First-principles data

- Nb6HfBaK3Rb3O21 (P1): r²SCAN (remark: without LO-TO splitting) highest zone-center phonon frequency 853 cm⁻¹
- GdB3O6 (C2/m): r²SCAN (remark: without LO-TO splitting) highest zone-center phonon frequency 1512 cm⁻¹
- NbFeO4 (P2_1/c): r2SCAN+U (remark: without LO-TO splitting) highest zone-center phonon frequency 839 cm⁻¹ [measured: NbFeO4 (monoclinic, ordered wolframite type, P2/c): highest zone-centre phonon = 818 cm⁻¹ (powder, Raman)]
- MoO3 (P31c): HSE06 (remark: without LO-TO splitting) highest zone-center phonon frequency 1037 cm⁻¹ [measured: MoO3 (alpha, orthorhombic layered, Pnma): highest zone-centre phonon = 992 cm⁻¹ (300 K, micro-Raman)]
- HfSi (F-43m): HSEsol (remark: without LO-TO splitting) highest zone-center phonon frequency 309 cm⁻¹
- Ti2ScNaO6 (Pmc2_1): PBE0 (remark: without LO-TO splitting) highest zone-center phonon frequency 840 cm⁻¹
- NbBa2Li3N4 (C2/c): HSE06 (remark: without LO-TO splitting) highest zone-center phonon frequency 832 cm⁻¹
- hexagonal Gd2O3 (P-3m1): r²SCAN (remark: without LO-TO splitting) highest zone-center phonon frequency 475 cm⁻¹ [measured: Gd2O3 (Ia-3): highest zone-centre phonon = 569 cm⁻¹ (powder, Raman)]
- Nd2Zr3O9 (P-1): r²SCAN (remark: without LO-TO splitting) highest zone-center phonon frequency 776 cm⁻¹
- Li4LuSc3C2O4 (R-3m): r²SCAN (remark: without LO-TO splitting) highest zone-center phonon frequency 709 cm⁻¹
- Sr2Eu(PO4)2 (R-3m): r2SCAN+rVV10 (remark: without LO-TO splitting) highest zone-center phonon frequency 1076 cm⁻¹
- Sn3CdGeTe2Se3 (P3m1): r2SCANh (remark: without LO-TO splitting) highest zone-center phonon frequency 198 cm⁻¹
- SrTi2O5 (C2): r²SCAN (remark: without LO-TO splitting) highest zone-center phonon frequency 760 cm⁻¹
- Ca2GaAlO5 (Ima2): r²SCAN (remark: without LO-TO splitting) highest zone-center phonon frequency 770 cm⁻¹
- AlCaB3O7 (P3m1): r²SCAN (remark: without LO-TO splitting) highest zone-center phonon frequency 1290 cm⁻¹
- Al4Na11KF24 (R3): r²SCAN (remark: without LO-TO splitting) highest zone-center phonon frequency 641 cm⁻¹
- Cu3VO6 (Cmc21): r2SCAN+U (remark: without LO-TO splitting) highest zone-center phonon frequency 961 cm⁻¹
- PbGeTe2 (R3m): r2SCAN+rVV10 (remark: without LO-TO splitting) highest zone-center phonon frequency 160 cm⁻¹
- V2Mo3O14 (P2/c): r2SCAN+U (remark: without LO-TO splitting) highest zone-center phonon frequency 1021 cm⁻¹
- LiNbO3 (P63): HSE06 (remark: without LO-TO splitting) highest zone-center phonon frequency 879 cm⁻¹ [measured: LiNbO3 (R-3): highest zone-centre phonon = 738 cm⁻¹ (powder, Raman scattering)]
- La4Ba3O9 (R3): r²SCAN (remark: without LO-TO splitting) highest zone-center phonon frequency 595 cm⁻¹
- Na3LiBe2F8 (C2/c): PBEsol (remark: without LO-TO splitting) highest zone-center phonon frequency 906 cm⁻¹
- Ag2SiTe2Se (Cmc21): HSEsol (remark: without LO-TO splitting) highest zone-center phonon frequency 397 cm⁻¹
- Ge2O3 (R-3c): HSE06 (remark: without LO-TO splitting) highest zone-center phonon frequency 964 cm⁻¹
- NbTaBaO6 (P3): r2SCANh (remark: without LO-TO splitting) highest zone-center phonon frequency 789 cm⁻¹
- ThLa3O5N (P-3m1): HSE06 (remark: without LO-TO splitting) highest zone-center phonon frequency 608 cm⁻¹
- UInBa2S6 (P2_1/c): r²SCAN (remark: without LO-TO splitting) highest zone-center phonon frequency 381 cm⁻¹
- TaO2Br (P6/mmm): r²SCAN (remark: without LO-TO splitting) highest zone-center phonon frequency 931 cm⁻¹
- CdLuF5 (C2/c): PBE0 (remark: without LO-TO splitting) highest zone-center phonon frequency 562 cm⁻¹
- double perovskite TaLuBa2O6: PBE0 (remark: without LO-TO splitting) highest zone-center phonon frequency 838 cm⁻¹
- TaLaO4 (Pbca): r2SCANh (remark: without LO-TO splitting) highest zone-center phonon frequency 928 cm⁻¹ [measured: TaLaO4 (P21/c): highest zone-centre phonon = 832 cm⁻¹ (polycrystal, 97.5% dense, infrared reflectivity fit)]
- orthorhombic VLaO3: r2SCAN+U (remark: without LO-TO splitting) highest zone-center phonon frequency 672 cm⁻¹